First-principles data

With OFR2, we obtain for Cs2RbKH4 in Cmmm a volume of 27.8 Å³/atom.
With r2SCAN, we obtain for monoclinic Rb$_{2}$SnGeSbBi in Cm, monoclinic a bulk modulus of 24 GPa.
Calculations on orthorhombic Au$_{2}$Si in Cmc2$_{1}$, orthorhombic with PBEsol yield a density of states within about 0.2 eV of the Fermi level of 0.138 states/eV per atom and an energy relative to the Fm-3m structure of 27.15 meV/atom.
With PET-MAD-S 1.6 (machine-learned potential), we obtain for orthorhombic MgRhPtAu in Pmmm, orthorhombic (remark: without LO-TO splitting) a highest zone-center phonon of 274 cm-1.
Calculations on tetragonal BaAlGaSn$_{2}$ in I$\bar{4}$m2, tetragonal (on the lattice of BaMgGaSn2) with optB88-vdW yield a density of states within about 0.2 eV of the Fermi level of 0.373 states/eV per atom.
Calculations on tetragonal GaAl$_{2}$N$_{2}$As in I$\bar{4}$m2, tetragonal with PBEsol yield a formation energy of -0.54 eV/atom.
Calculations on Th3P4-type Hf$_{3}$N$_{4}$ (-3% uniaxial strain along [110]) with HSE06 yield a volume of 10.6 Å³/atom. Experimentally, unstrained Hf3N4 (I-43d) has a volume of 10.75 Å³/atom (diffraction).
With Stillinger-Weber (force field), we obtain for trigonal HgZnSSe in P3m1, trigonal (+3% biaxial strain in the (0001) plane, other dimensions held) an energy relative to the unstrained cell of 20.34 meV/atom and a mean in-plane stress, positive in tension of 4.410 GPa.
With r2SCANh, we obtain for ZB GaAs a volume of 22.5 Å³/atom. In the lab, GaAs (F-43m) shows a volume of 22.59 Å³/atom (diffraction).
With PBEsol, we obtain for trigonal LaMgNi$_{2}$Ga$_{2}$ in P$\bar{3}$m1, trigonal (remark: without LO-TO splitting) a highest zone-center phonon of 306 cm-1.
Calculations on rhombohedral HgInAsSe in R3m, rhombohedral with r2SCAN yield a lattice constant a of 4.340 Å, a lattice constant c of 21.39 Å, a density of 6.703 g/cm³ and a mean distance to the nearest neighbour of 2.608 Å.
With mBEEF, we obtain for CaCu4Cd in F-43m (on the lattice of CaCu4In) a theoretical band gap of 0.00 eV.